Simulation summary

Task: estimate the r2SCAN-L result for beta-NiMn.
Answer: volume 12.4 Å³ per atom
Experiment gives it a volume of 13.23 Å³/atom (diffraction).

Q: What does GGA-PBEsol give for beryllium zinc telluride (BeZnTe2) in R3m, rhombohedral ((0001) plane strained biaxially by +1.5%)?
A: The volume is 25.6 Å³ per atom.

Task: estimate the GGA-PBEsol result for Pb2TiNbO6 in P4/mmm.
Answer: volume 12.6 Å³ per atom

Task: estimate the HSE result for Al3N2As in P3m1, trigonal.
Answer: volume 13.7 Å³ per atom

Q: What does PET-MAD-S 1.6 (machine-learned potential) give for the Zr-Rh-Pt-Au compound ZrRhPtAu in Pmmm, orthorhombic?
A: The volume is 16.4 Å³ per atom.

Task: estimate the HSE result for the Rh-Cu-Ga compound Rh2CuGa in Fm-3m, cubic.
Answer: volume 13.1 Å³ per atom

Q: What does r²SCAN give for CdO (cadmium oxide) in R3m, rhombohedral?
A: The volume is 16.3 Å³ per atom.
Measurements on CdO (Fm-3m) find a volume of 12.95 Å³/atom (diffraction).

Task: estimate the HISS result for MoRu3Co2 in P-6m2 (remark: doubtful).
Answer: volume 13.8 Å³ per atom

Q: What does r²SCAN give for CsAgAsCl6 in C2, monoclinic (uniaxial [001] strain of +1%)?
A: The volume is 34.0 Å³ per atom.

Task: estimate the r2SCAN+rVV10+SOC result for indium gallium aluminum antimonide (InGa3AlSb5) in R3m, rhombohedral.
Answer: volume 29.8 Å³ per atom

Q: What does r²SCAN give for L12 CoPt3 ((001) plane strained biaxially by +1.5%)?
A: The volume is 14.7 Å³ per atom.
Experimentally, unstrained CoPt3 (Pm-3m) has a volume of 14.06 Å³/atom (diffraction).

Task: estimate the r²SCAN result for Pb3Mg2Se2Te3 in Imm2, orthorhombic.
Answer: volume 29.5 Å³ per atom

Q: What does BEEF-vdW give for the Ba-Mg-Cu compound BaMgCu2 in R-3m, rhombohedral?
A: The volume is 25.7 Å³ per atom.

Task: estimate the mBEEF result for barium indium rhodium oxide (Ba2InRh3O8) in R3m, rhombohedral.
Answer: volume 15.2 Å³ per atom

Q: What does HSE give for the Co-Ru-Sn compound Co2RuSn in Fm-3m, cubic?
A: The volume is 14.4 Å³ per atom.

Task: estimate the r2SCAN+rVV10 result for In3Al4P4As3 in R3m.
Answer: volume 23.5 Å³ per atom

Task: estimate the HSE result for MgO2 (magnesium peroxide) in Pnnm, orthorhombic.
Answer: volume 9.6 Å³ per atom

Task: estimate the PET-OMat-S (machine-learned potential) result for Y2Pt2In in Immm.
Answer: volume 22.3 Å³ per atom

Task: estimate the GGA-PBEsol result for RuWCN in I41md, tetragonal.
Answer: volume 10.5 Å³ per atom

Task: estimate the GGA-PBEsol result for chalcopyrite zinc germanium phosphide.
Answer: volume 19.7 Å³ per atom
In experiments on it, the volume is 20.05 Å³/atom (diffraction).

Q: What does LDA give for magnesium silver selenide (MgAg2Se4) in I41/a, tetragonal?
A: The volume is 21.4 Å³ per atom.

Q: What does r²SCAN give for rubidium lithium iridium iodide (Rb2LiIrI6) in P-3m1, trigonal?
A: The volume is 39.4 Å³ per atom.

Task: estimate the PET-OMat-S (machine-learned potential) result for hexagonal sodium antimonide.
Answer: volume 29.9 Å³ per atom
Experiment gives Na3Sb (P63/mmc) a volume of 29.48 Å³/atom (diffraction).

Q: What does r²SCAN give for Zr2FeAl3 in R-3m?
A: The volume is 17.0 Å³ per atom.

Task: estimate the HSE result for Y2Zr2PbSb in Imma.
Answer: volume 26.1 Å³ per atom

Q: What does Stillinger-Weber (force field) give for HgZn3Se2Te2 in R3m, rhombohedral?
A: The volume is 26.6 Å³ per atom.

Task: estimate the rVV10 result for Ti3Se2S4 in C2/m, monoclinic.
Answer: volume 20.6 Å³ per atom

Q: What does r²SCAN give for Na2MgSbH in P4/mmm?
A: The volume is 19.1 Å³ per atom.

Task: estimate the AM05 result for the Ag-Au-Sn compound Ag3AuSn2 in P-3m1, trigonal.
Answer: volume 19.3 Å³ per atom

Task: estimate the r²SCAN result for barium tin fluoride (BaSn2F6) in Immm, orthorhombic.
Answer: volume 17.6 Å³ per atom

Q: What does r2SCAN+D3(BJ) give for SrSiAsP in I212121, orthorhombic?
A: The volume is 23.7 Å³ per atom.

Task: estimate the GGA-PBEsol result for the Ti-Ag-Sn compound Ti6AgSn in P-6m2, hexagonal.
Answer: volume 16.9 Å³ per atom